Computed values

Calculations on CdGa$_4$Bi$_4$Se (R3m) with PET-OMAD-S (machine-learned potential) yield a bulk modulus B$_0$ of 42 GPa.
Calculations on Li$_2$CaGeSe$_4$ (I$\bar{4}$2m) with HSE06 yield an E$_f$ of -1.2 eV/atom.
Experimentally, unstrained Al4CO4 (Cmc21) has a volume of 12.46 Å³/atom (diffraction). Calculations on Al4CO4 (Cmc21) (+0.5% uniaxial strain along [100]) with PBEsol yield an atomic volume of 13 Å3/atom.
Calculations on BeZnTe$_2$ (I$\bar{4}$2d) with PBEsol yield an E$_f$ of -0.4 eV/atom.
Calculations on Au$_3$InSn$_3$Bi (Pmmm) with r²SCAN yield an E$_f$ of 0.0 eV/atom.
Calculations on Fe2PdMn6 (C2/m) (+1.6% biaxial strain in the (001) plane) with PBEsol (remark: not the ground state; doubtful) yield a longest Mn bond length in the first coordination shell of 2.730 angstrom and a strain along the (001) plane normal of -1.343 %.
As measured, unstrained SrCuSeF (P4/nmm) has a volume of 18.25 Å³/atom (diffraction). Calculations on SrCuSeF (P4/nmm) ((001) in-plane biaxial strain of +1.5%) with PBEsol+D3(BJ) yield an atomic volume of 17 Å3/atom.
With PET-MAD-S 1.6 (machine-learned potential), we obtain for Pt$_2$Ge$_3$Se$_5$ (R$\bar{3}$m) an elastic stiffness c44 of 41.16 GPa, a polycrystalline Poisson's ratio ν (Hill average) of 0.336, a polycrystalline longitudinal sound velocity of 3.776 km/s, a shear sound speed (polycrystalline) of 1.875 km/s and a Debye temperature Θ$_D$ from the average sound velocity of 231.1 K.